Computed values

crystal, symmetry, system, functional, result, experimental value
Ge₃Si₃N₈, #174, -1% strain applied along the [0001] axis, PBEsol, static relative permittivity 9.2, -
Sc₃InN₄, #47, applied [100]–[010] shear of +3%, PBE, nearest-neighbor distance averaged over all atoms 2.261 Å; shortest Sc–neighbor distance in the first coordination shell 2.230 Å; longest Sc–neighbour distance in the first coordination sphere 2.291 Å, -
rock-salt LaAs, Fm-3m, -, PET-OMat-S (machine-learned potential), mean atomic volume 29.7 Å^3/atom, volume 29.09 Å³/atom (diffraction)
beta-Si₃N₄, #176, "P = 4 GPa, initial space group P63/m", PBEsol0, computed VBM–CBM gap 6.48 eV, Si3N4 (amorphous) at ambient pressure: band gap 5.0 eV (298 K)
TiTa₂NbN₄, #160, P = 8 GPa, PBE, DOS near EF (about ±0.2 eV) 0.428 states/eV per atom, -
AlGa₅N₆, #8, -, GFN1-xTB (tight binding), "Hill-averaged shear modulus GH 52.12 GPa; aggregate Young's modulus Y (VRH) 132.7 GPa; VRH Poisson's ratio 0.273; Vickers hardness HV from an empirical formula 7.870 GPa; speed of sound (longitudinal, polycrystalline) 5.811 km/s; transverse wave speed cT in a polycrystalline solid 3.245 km/s", -
Ba₃NiTa₂O₉, #164, -, LDA+U, total magnetic moment per atom 0.13 μB per atom, -
SrI2, Fm-3m, +1.5% biaxial strain in the (001) plane, PBE, mean atomic volume 44.5 Å^3/atom, unstrained SrI2 (Pbca): volume 41.18 Å³/atom (diffraction)